DFT results

DFT-r2SCAN gives ordered Ba₀.₅Sr₀.₅Ag₂Al (C2/m) (SL with (m, n) = (2, 2)) a calculated band gap E_g of 0.00 eV. PBEsol+DMFT predicts that LiLuPdSi (F4̄3m) has a calculated band gap E_g of 0.42 eV. N12 predicts that AgLaPdPtAl₂ (P2/c) (SL with (m, n) = (2, 2)) has a calculated band gap E_g of 0.00 eV. DFT-PBEsol gives CaUSi₄ (I4̄m2) (SL with (m, n) = (1, 1)) a calculated band gap E_g of 0.00 eV. DFT-PBEsol gives BaAg₂Ga (R3̄m) a calculated band gap E_g of 0.00 eV. DFT-HSE06 predicts that KNbO3 (Amm2) has a calculated band gap E_g of 3.58 eV. HISS predicts that V5Ru (Cmmm) has a calculated band gap E_g of 0.00 eV. DFT-r2SCAN gives Sr2Y2CuAgSeSTe4 (Cm) (2 + 2 superlattice) a calculated band gap E_g of 1.07 eV. B3LYP predicts that ordered Rb₀.₅K₀.₅HSO₃ (P1̄) (SL with (m, n) = (2, 2)) (remark: doubtful: differences from other cells or methods may come from unequal k-meshes, smearings or other settings) has a calculated band gap E_g of 6.83 eV. As measured, TaSi2 (P6222) has a band gap of 0 eV (a metal, no gap). WC predicts that TaSi₂ (I4/mmm) has a calculated band gap E_g of 0.00 eV. DFT-r2SCAN gives Ti2ZnCdMg4 (P4/mmm) (2 + 2 superlattice) a calculated band gap E_g of 0.00 eV. DFT-PBEsol predicts that ZrScCu₄Ag₆ (Pmm2) (SL with (m, n) = (1, 1)) has a calculated band gap E_g of 0.00 eV. DFT-PBEsol predicts that SrRhNiBi₂ (P4/nmm) has a calculated band gap E_g of 0.00 eV. TASK gives ordered YSi₁.₅Ge₁.₅ (C2/m) (SL with (m, n) = (2, 2)) a calculated band gap E_g of 0.00 eV. OFR2 predicts that TaFeNi₂ (P4/mmm) has a calculated band gap E_g of 0.00 eV. PBE0 gives KO (Cmce) a calculated band gap E_g of 4.88 eV. TM predicts that BaAg2SbAs (I4mm) (3 + 3 superlattice) has a calculated band gap E_g of 0.00 eV. HISS gives a two-dimensional structure of VSe₂H (bilayer, 0° twist, Se atop Se) a calculated band gap E_g of 2.13 eV. vdW-DF predicts that CoZnSn (Amm2) has a calculated band gap E_g of 0.00 eV. WC gives GdAl2 (P6/mmm) a calculated band gap E_g of 0.00 eV. Measurements on Ag (Fm-3m) find a band gap of 0 eV (a metal, no gap). HISS gives hcp Ag (P6₃/mmc) a calculated band gap E_g of 0.00 eV. DD-RSH-CAM gives K₂ScInO₄ (P6̄m2) (SL with (m, n) = (2, 2)) a calculated band gap E_g of 5.32 eV. SCAN predicts that LaYIr2As2 (Imm2) (1 + 1 superlattice) has a calculated band gap E_g of 0.00 eV. rVV10 gives Zr₂TiSnS₂Se₆ (Cm) (SL with (m, n) = (2, 2)) a calculated band gap E_g of 0.00 eV. DD-PBE0 predicts that Li2Lu2Pd2SiGe (P3m1) (3 + 3 superlattice) has a calculated band gap E_g of 0.54 eV. DFT (LDA) predicts that TiSeS (Imma) (SL with (m, n) = (1, 1)) has a calculated band gap E_g of 0.00 eV. DFT-PBEsol gives Fe₂CuCo₂NiCdGa (Pmm2) (SL with (m, n) = (3, 3)) a calculated band gap E_g of 0.00 eV. DFT-HSE06 predicts that Ti4AlGaO2 (P-3m1) (2 + 2 superlattice) has a calculated band gap E_g of 0.00 eV. SCAN gives Zr₂TaSb (P4/mmm) a calculated band gap E_g of 0.00 eV. HSE06+D3(BJ) gives LiTlCl₄ (C2/m) a calculated band gap E_g of 3.38 eV. DFT-HSE06 predicts that CaAsH (R3m) has a calculated band gap E_g of 1.16 eV. DFT-HSE06 gives CsRbCd₂SbBi (Pmm2) (SL with (m, n) = (1, 1)) a calculated band gap E_g of 0.00 eV.